Computed values

formula	symmetry	system	method	remark	result	experiment
TaRhAl2	P4/mmm	-	hybrid DFT (HSE06)	-	calculated Eg 0.00 eV	-
trigonal Mo1 S2 Ta1 Te2	No. 156	-	r2SCAN+rVV10	-	density of states within about 0.4 eV of the Fermi energy 0.403 states/eV per atom; degree of spin polarisation around EF -10.42 %; largest local spin magnetic moment μ_spin 0.346 μB	-
tetragonal intermetallic TaNb2W3	No. 123	(101) facet, slab thickness = 12.2 Å	HSE03	-	density of states within about 0.2 eV of the Fermi energy 0.779 states/eV per atom	-
trigonal Cd5 Se5 Te1 Zn1	No. 143	neutral cadmium vacancy (site 1 of 3), 36-site supercell	hybrid DFT (HSE06)	doubtful: the run may have ended in a false, metastable or unconverged electronic or spin state	calculated largest Eg near the Fermi energy 1.457 eV; calculated occupied-unoccupied gap 0.000 eV	-
W2RuPt	I4/mmm	-	DFT (PBEsol)	-	bulk modulus B0 334 GPa	-
AuGa	-	(10-10) film, about 10 Å thick	HSEsol+SOC	-	density of states within about 0.2 eV of the Fermi energy 0.357 states/eV per atom	-
monoclinic ordered Sn0.5Ge0.5SSe	No. 11	indium replacing tin, substitution level 1/4	DFT (r2SCAN)	doubtful: the moment doesn't fit the electron count, so bands are partly filled on this k-mesh	net magnetic moment of the simulation cell (spin only) 0.778 μB; largest local spin magnetic moment μ_spin 0.196 μB	-
orthorhombic B1 In3 P4	No. 25	-	DFT (PBEsol)	-	electron effective mass m* 0.29 m_e	-
rhombohedral Cr2 I1 Li1 O6	No. 146	-	vdW-DF-cx	-	net magnetic moment μ 0.60 μB/atom	-
orthorhombic cobalt nickel germanide CoNi5Ge2	No. 55	silicon replacing germanium, substitution level 1/8	DFT (PBEsol)	-	energy of substitution -0.75 eV	-
CaCr2Se4	P2/m	S substituting for Se (4-fold site), 1 in 16	DFT (PBEsol)	-	net magnetic moment of the simulation cell (spin only) 24 μB; largest local spin magnetic moment μ_spin 2.935 μB	-
tetragonal B1 Co2 Si1 Zr1	No. 107	zinc replacing cobalt, substitution level 1/10	SOGGA	-	energy of substitution 1.49 eV	-
La2Au3Cu	Pmm2	Ni substituting for Au (next to 3 Au), 1 in 12	hybrid DFT (HSE06)	-	energy of substitution 0.98 eV	-
tetragonal lanthanum silver fluoride LaAgF4	No. 123	(101) facet, slab thickness = 6.6 Å	HISS	-	electron affinity χ 2.42 eV	-
monoclinic intermetallic Ca2Ni2Ga3	No. 12	(001) facet, slab thickness = 12.3 Å	GAM	-	vacuum work function 3.73 eV	-
monoclinic lithium silver ruthenium oxide LiAg3Ru2O6	No. 12	(010) facet, slab thickness = 4.4 Å	DFT (r2SCAN)	doubtful: the gap is so narrow that the bands may be crossed or inverted	calculated Eg 0.05 eV	bulk LiAg3Ru2O6 (C2/m): band gap = 0.1 eV (powder, optical conductivity)
monoclinic lanthanum gold oxide LaAuO3	No. 11	neutral copper interstitial defect, 30-site supercell	hybrid DFT (HSE06)	-	largest displacement of a host atom 0.466 angstrom	-
intermetallic PdAu2Cu2Zn2	-	(001) thin film, film thickness ~12 Å, plane indexed on the ordered lattice	DFT (PBEsol)	-	vacuum work function 4.68 eV	-
quartz-type GeO2	-	(10-11) facet, slab thickness = 13.8 Å	DFT (PBEsol)	-	surface energy σ 1.36 J m⁻²	-
tetragonal intermetallic Ti5InGa2	No. 140	neutral indium vacancy, 32-site supercell	DFT (PBEsol)	-	density of states within about 0.4 eV of the Fermi energy 1.123 states/eV per atom	-
rhombohedral MoS2	-	rhodium replacing molybdenum, 14.3% Rh doping	r2SCAN+rVV10	doubtful: the moment doesn't fit the electron count, so bands are partly filled on this k-mesh	net magnetic moment of the simulation cell (spin only) 1.11 μB; largest local spin magnetic moment μ_spin 0.286 μB	-
tetragonal intermetallic Y3AgZn2	No. 123	(101) facet, slab thickness = 10.1 Å	MS-B86bl	-	density of states within about 0.2 eV of the Fermi energy 0.944 states/eV per atom	-
trigonal magnesium beryllium selenide MgBeSe2	No. 156	(11-20) facet, slab thickness = 9.7 Å	PBEsol+D3(BJ)	-	ionization potential 5.83 eV	-
orthorhombic cesium telluride Cs2Te3	No. 71	neutral tellurium vacancy (4-fold site), 35-site supercell, μ_Cs at the Cs-rich limit	DFT (r2SCAN)	-	E_f 0.06 eV	-